DFT results

C6H6N2O2Te in P-1, No. 2, at 0.5 GPa by r²SCAN+D3(BJ) → average electron effective mass 2.02 m0
CdAsP in C2, No. 5, at 1.5 GPa by DFT-r2SCAN → volume per atom 20.9 Å3/atom
AlGa2As3 in Cmc2_1, No. 36 by DFT-HSE06 → volume per atom 22.8 Å3/atom
Au4Pd in Immm, No. 71 by DFT-PBEsol → volume per atom 16.5 Å3/atom
KLaNb2O6 in I-42m by DFT-r2SCAN → volume per atom 13.0 Å3/atom
CoMnGe in P6_3/mmc, No. 194, -0.75% uniaxial strain along [11-20] by HISS → density of states N(E) averaged over approximately EF ± 0.2 eV 0.211 states/eV per atom, spin polarisation of the electronic states near the Fermi level -4.67 %, maximum spin magnetic moment on a single atom 3.888 Bohr magnetons [experiment: CoMnGe (hexagonal Ni2In-type, P63/mmc): ordered moment 2.4 μB (for Mn, NMR)]
TlNaCsPO4 in I-4, No. 82 by DFT-PBEsol → heat of formation -1.94 eV/atom
Co3PtNi2 in P2/m, +0.75% uniaxial strain along [010] by PBEsol+DMFT → highest long-lived on-site d-electron moment in the paramagnetic (PM) phase 1.133 Bohr magnetons, maximum equal-time d-shell moment 1.722 Bohr magnetons, quasi-particle mass in units of the bare band mass 2.540
ordered NaZnGe0.5Sn0.5 in P-6m2, No. 187 by PET-OMat-S (machine-learned potential) → lowest zone-center optical phonon frequency (negative if imaginary) -41.72 1/cm
MnB4 in Immm, No. 71, +2.4% biaxial strain in the (100) plane by DFT-r2SCAN → volume per atom 7.6 Å3/atom [experiment: unstrained MnB4 (C2/m): volume 7.33 Å³/atom (diffraction)]
In2B3N5 in I-4m2, No. 119 by DFT-PBEsol → average electron effective mass 0.18 m0
Al4GaN2Sb3 in R3m, No. 160 by DFT-r2SCAN → volume per atom 21.3 Å3/atom
Pb3Mg2S3Se2 in Imm2, No. 44 by r²SCAN+D3(BJ) (remark: doubtful: it includes the strain energy of another functional's geometry) → heat of formation -1.01 eV/atom
GaAgGeSe4 in I-4, No. 82 by DFT-PBEsol → volume per atom 24.4 Å3/atom
CuAg4Ba2Ge3 in P-4m2, No. 115, +1.5% biaxial strain in the (001) plane, other dimensions held by DFT-r2SCAN (remark: doubtful) → density of states N(E) averaged over approximately EF ± 0.2 eV 0.407 states/eV per atom
LiK2Sb in Cmcm, No. 63 by DFT-r2SCAN → modulus of rigidity (Hill average) 9.26 GPa, E_VRH 23.26 GPa, Poisson's ratio (Hill) 0.256, longitudinal wave velocity of the polycrystalline aggregate 3.415 km s⁻¹, transverse elastic wave velocity in the polycrystal 1.955 km s⁻¹
V5RuGe2 in P-4m2 by MACE-MPA-0 (machine-learned potential) → volume per atom 13.3 Å3/atom
HgCdMgS3 in C222_1, No. 20 by r²SCAN+rVV10 (remark: doubtful: it includes the strain energy of another functional's geometry) → heat of formation -0.90 eV/atom
PtPd7Co in Imm2, No. 44, spins ferromagnetic by DFT-PBEsol → magnetization M 0.52 Bohr magnetons per atom
Zn5Mg2S7 in R3m, No. 160 by r²SCAN+rVV10 → calculated band-gap energy 2.86 eV
ordered In0.125Ga0.375Al0.5As in C2, No. 5, at 1.5 GPa by DFT-r2SCAN → calculated minimum vertical band gap 1.315 eV
AgPd2Cr in P4/mmm, No. 123 by DFT-PBEsol (remark: doubtful: the k-mesh, or the interpolation on it, may be too coarse) → magnetocrystalline anisotropy energy E_MCA (positive favors an easy axis) 0.001 meV/atom, K_MCA (> 0 for an easy axis) 0.009 MJ/m³
BiSc2LiO6 in R3, No. 146, -0.75% biaxial strain in the (0001) plane by AM05 (remark: doubtful) → average electron effective mass 1.38 m0
CdSbTe2Cl in C2/m by DFT-PBEsol → calculated band-gap energy 0.65 eV